DFT results

Crystal; Symmetry; System; measured; Functional; Volume [Å³ per atom]
fluorite-type CoSi2; Fm-3m, no. 225; ε_biax = -3% in the (001) plane; unstrained CoSi2 (Fm-3m): volume 12.87 Å³/atom (diffraction); GGA-PBEsol; 12.3
Zr2Ti2VN5; R-3m; +0.8% biaxial strain in the (0001) plane; -; SevenNet-0 (machine-learned potential); 10.7
ZnCd4Se5; I-4m2, no. 119; ε_[001] = +1.6%, uniaxial; -; r²SCAN; 27.7
hexagonal close-packed Os; -; -; volume 13.98 Å³/atom (diffraction); GGA-PBEsol; 13.9
CaBaF4; P4/mmm, no. 123; ε_biax = +3% in the (001) plane; -; r²SCAN; 17.1
Tl; P6_3/mmc, no. 194; -; volume 28.04 Å³/atom (5 K, diffraction); GGA-PBEsol; 28.7
Ga3As2Sb; I-4m2; -; -; LDA; 24.0
Pb2SnTi3O9; P4/mmm; at 8 GPa; -; GGA-PBE; 11.9
Sn2CSi; P3m1, no. 156; -; -; GGA-PBEsol; 21.3
Sn4S2Se3Te3; P3m1; -; -; r2SCAN+D3(BJ); 27.6
sinoite (Si2N2O); -; ε_biax = +2.4% in the (001) plane; unstrained Si2N2O (Cmc21): volume 11.76 Å³/atom (diffraction); PET-OMat-S (machine-learned potential); 12.6
CdHg4S5; I-4m2; -; -; GGA-PBEsol; 25.7
Al3Ru2Ti3; Pmm2, no. 25; -; -; revTPSS; 14.7
HfTiC2; P4/mmm; -; -; PET-MAD-S 1.6 (machine-learned potential); 11.4
Al2Ga4P3Sb3; Pm, no. 6; -; -; GGA-PBEsol; 24.3
Zn3CdMg2O6; P3m1, no. 156; ε_biax = +3% in the (0001) plane; -; GGA-PBE; 13.4
In2PdLi; Fm-3m, no. 225; -; -; GGA-PBEsol; 17.2
V2PtO6; Cmmm, no. 65; -; -; PBE+U; 24.4
rock-salt CdS; Fm-3m; -; CdS (F-43m): volume 24.81 Å³/atom (diffraction); GGA-PBE; 20.7
hexagonal diamond Si; -; -; Si (Fd-3m): volume 20.02 Å³/atom (diffraction); r²SCAN; 20.2
NbScGe2; Pmn2_1, no. 31; ε_biax = +0.75% in the (100) plane; -; MACE-MPA-0 (machine-learned potential); 17.9
MoSi; Cmmm; -; -; r²SCAN; 14.2
Si3C2Ge; Cm; -0.8% biaxial strain in the (001) plane; -; GGA-PBEsol; 12.8
Mn2AlB2 MAB phase; Cmmm; -; volume 9.35 Å³/atom (diffraction); GGA-PBEsol; 8.8
Cu2O; Pn-3m, no. 224; ε_biax = +2.4% in the (110) plane; unstrained Cu2O (Pn-3m): volume 12.96 Å³/atom (diffraction); GGA-PBE; 13.5
In2CdSe4; Aem2, no. 39; -; -; GGA-PBEsol; 28.2
Ga3Al2N3Sb2; R3m; -; -; PET-OMat-S (machine-learned potential); 17.3
GdBa; Pm-3m, no. 221; ε_biax = -2% in the (001) plane; -; LDA; 39.2
Sn4S5Se3; R3m; -; -; LDA; 23.7
AgCu2Sb; P3m1; -0.75% uniaxial strain along [11-20]; -; MACE-MPA-0 (machine-learned potential); 17.7
AlNi; R-3m, no. 166; initial space group C2/m; AlNi (Pm-3m): volume 11.96 Å³/atom (diffraction); PET-OMAD-S (machine-learned potential); 12.2
Al3Zn2Ni5; P4/mmm, no. 123; -; -; GGA-PBE; 12.1